DFT results

Crystal  Space group  System  experiment  Theory  Remark  Highest Γ-point phonon frequency [cm⁻¹]
ordered Mg₀.₂₅Cd₀.₅Zn₀.₂₅O  Amm2  -  -  PET-OMat-S (machine-learned potential)  without LO-TO splitting  493
ScNbCr₄  F4̄3m  -  -  HSE06  without LO-TO splitting  362
palladium diantimonide  Pnnm  -1.2% strain applied along the [010] axis  -  PBEsol  without LO-TO splitting  212
Al2BSb3  I-4m2  -  -  PBEsol  without LO-TO splitting  498
EuOF  R-3m  -  -  MACE-MPA-0 (machine-learned potential)  without LO-TO splitting  370
ordered Si₀.₅Ge₀.₁₂₅Sn₀.₃₇₅  P2  -1.2% strain applied along the [001] axis  -  GFN1-xTB (tight binding)  without LO-TO splitting  457
hexagonal LiO  P63/mmc  +1.6% biaxial strain in the (10-10) plane  unstrained LiO (P63/mmc): highest zone-centre phonon = 790 cm⁻¹ (powder, Raman)  PBEsol  without LO-TO splitting  819
ordered Au₂Sn₀.₅Si₀.₅Bi₂  Pm  +0.75% (001) biaxial strain  -  PBEsol  without LO-TO splitting  310
Cs₄HgP₂  R3̄m  -  -  PBEsol  without LO-TO splitting  321
δ-Ni2Al3  P-3m1  -  -  r²SCAN  without LO-TO splitting  384
YbPdAg₄  F4̄3m  cell parameters taken from YbPdCu₄  -  PBEsol  without LO-TO splitting  470
AgTlTe  Pnma  +0.8% (001) biaxial strain  -  r²SCAN  without LO-TO splitting  127